DFT results

Formula & Space group & System & Method & Volume [Å³/atom] & expt. \\
\hline
coesite (SiO$_{2}$) & C2/c, No. 15 & +1% biaxial strain in the (100) plane & DFT (r2SCAN) & 11.6 & unstrained SiO2 (C2/c): volume 11.38 Å³/atom (diffraction) \\
ordered BaW$_{0.5}$Mo$_{0.5}$O$_{3}$ & Fm-3m, No. 225 & at 10 GPa & DFT (PBEsol) & 12.4 & - \\